CdHg3Se4 [I-42m] by r²SCAN => volume 30 Å³ per atom
KBaSb [No. 194] by HSE06 => volume 39 Å³ per atom
LaY3Lu4O12 [No. 6] by MACE-MPA-0 (machine-learned potential) => volume 14 Å³ per atom
AgCuAl2Te4 [No. 121] by r²SCAN => volume 29 Å³ per atom
Ti4TaNbP2 [No. 38] by MACE-MPA-0 (machine-learned potential) => volume 15 Å³ per atom
NiAg2Cu2Al5 [Cm] by PBEsol => volume 15 Å³ per atom
Cs2CuMnI6 [I4/mmm] by PBEsol => volume 36 Å³ per atom
CuCdBi [No. 216] by PBEsol => volume 22 Å³ per atom
Cs2LiCdF6 [No. 225] by MS0 => volume 17 Å³ per atom
ScPdGa [No. 187] by MACE-MPA-0 (machine-learned potential) => volume 18 Å³ per atom
Hf2CrSi2 [No. 127] by HSE06 => volume 16 Å³ per atom
CaPd4In2 [No. 136] by r²SCAN => volume 19 Å³ per atom
Li2CuTaTe4 [No. 111] by HSE06 => volume 33 Å³ per atom
scandium orthoarsenate [No. 63] by PBEsol => volume 13 Å³ per atom
ZrTi3Co4Ge4 [No. 8] by r²SCAN => volume 14 Å³ per atom
sudovikovite (platinum(IV) selenide) by rev-vdW-DF2 => volume 21 Å³ per atom [measured: volume = 20.18 Å³/atom (diffraction)]
Y3Sb2Te [No. 164] by PET-OMat-S (machine-learned potential) => volume 30 Å³ per atom
TiHfPt2Se8 [No. 10] by rev-vdW-DF2 => volume 23 Å³ per atom
Na3Sr3AsSb2 [No. 189] by MS0 => volume 31 Å³ per atom
Ga6AlBP4Sb4 [No. 8] by r²SCAN => volume 23 Å³ per atom
TiMo2CrC4 [No. 25] by PBEsol => volume 10 Å³ per atom
Au5Ag2 [No. 15] by PET-MAD-S 1.6 (machine-learned potential) => volume 18 Å³ per atom
gold [No. 12] by EAM (force field) => volume 17 Å³ per atom [measured: Au (Fm-3m): volume = 16.96 Å³/atom (diffraction)]
Mg3ZnIn [No. 12] by PBEsol => volume 21 Å³ per atom
Hf2ZrNbN3 [No. 160] by PBEsol => volume 13 Å³ per atom
Zn3CoF8 [No. 12] by r²SCAN => volume 12 Å³ per atom
PtNiO2 [No. 166] by PBEsol (remark: not the ground state) => volume 10 Å³ per atom
HgCd2SSe2 [No. 1] by PBEsol (remark: doubtful: it relaxed to a cell whose proportions differ from the given one's by over 8%) => volume 27 Å³ per atom
Zr6RuTeSe [No. 174] by HSE12s => volume 21 Å³ per atom
CaAgTeCl [No. 12] by SevenNet-l3i5+D3(BJ) (machine-learned potential) => volume 26 Å³ per atom
CrRh5 [No. 8] by PBEsol => volume 13 Å³ per atom
barium yttrium tantalate [No. 87] by HSE06 => volume 15 Å³ per atom